Simulation summary

Calculations on Pb8Se7Te [C2/m] (-1% biaxial strain in the (100) plane) with r2SCAN yield a volume of 30 Å³/atom.
With PET-OMat-S (machine-learned potential), we obtain for MgO2 [P42/mnm] a volume of 12 Å³/atom.
Calculations on InGaAsSb [Pmm2] (-0.75% biaxial strain in the (010) plane) with LDA yield a volume of 27 Å³/atom.
With PET-OMAD-S (machine-learned potential), we obtain for Pt4GeSi3 [Pm] (+1% uniaxial strain along [100]) a volume of 15 Å³/atom.
With PET-OMat-S+D3(BJ) (machine-learned potential), we obtain for zinc-blende ZnSe a volume of 23 Å³/atom. In experiments on it, the volume is 22.55 Å³/atom (diffraction).
With PBE, we obtain for SbGa4AlN6 [P3m1] a volume of 13 Å³/atom.
Calculations on MgCdSn2O6 [R3] (-2% biaxial strain in the (0001) plane) with SevenNet-l3i5 (machine-learned potential) yield a volume of 12 Å³/atom.
With r2SCAN, we obtain for skutterudite CeRu4P12 (at 6 GPa) a volume of 15 Å³/atom.
Calculations on Ge2SbGaTe5 [P3m1] with rVV10 yield a volume of 30 Å³/atom.
Calculations on SrAl2ZrO6 [I-42m] with MACE-MPA-0 (machine-learned potential) yield a volume of 10 Å³/atom.
Calculations on SrGd2AlP3 [Cmce] with PBE+U yield a volume of 24 Å³/atom.
Calculations on Zn2SSe [P3m1] with Stillinger-Weber (force field) yield a volume of 21 Å³/atom.
With RPBE, we obtain for α-NiS [P63/mmc] (+2% biaxial strain in the (0001) plane) a volume of 14 Å³/atom. As measured, unstrained NiS (P63/mmc) has a volume of 13.71 Å³/atom (300 K, diffraction).
Calculations on TiAl [R-3m] with LDA yield a volume of 16 Å³/atom.
Calculations on Nb4AlTe8 [F-43m] (-3% biaxial strain in the (111) plane) with PBEsol yield a volume of 25 Å³/atom.
Calculations on 15R-SiC (+0.75% biaxial strain in the (0001) plane) with PET-OMat-S (machine-learned potential) yield a volume of 11 Å³/atom. As measured, unstrained SiC (P3m1) has a volume of 10.35 Å³/atom (diffraction).
With PET-OMat-S (machine-learned potential), we obtain for Ag3Co3Sn2 [Pm] a volume of 16 Å³/atom.
Calculations on K6Si2O7 [P2_1/c] with CHGNet 0.3.0+D3(BJ) (machine-learned potential) yield a volume of 17 Å³/atom. Experimentally, it has a volume of 17.05 Å³/atom (diffraction).
With PBEsol, we obtain for TiBiAl2O6 [R3] a volume of 10 Å³/atom.
Calculations on CuSn4 [Ccce] (-2% uniaxial strain along [010]) with PBEsol yield a volume of 23 Å³/atom.
Calculations on Pb2Sn2Se3S [I4/mmm] (at 1.5 GPa) with r2SCAN yield a volume of 27 Å³/atom.
Calculations on ZrTi2NiSi4 [Pm] with PET-OMat-S (machine-learned potential) yield a volume of 15 Å³/atom.
Calculations on MgZnO2 [Cm] with PET-OMat-S (machine-learned potential) yield a volume of 12 Å³/atom.
Calculations on zinc-blende LiI [F-43m] with SevenNet-0+D3(BJ) (machine-learned potential) yield a volume of 31 Å³/atom. In experiments on LiI (Fm-3m), the volume is 27.00 Å³/atom (diffraction).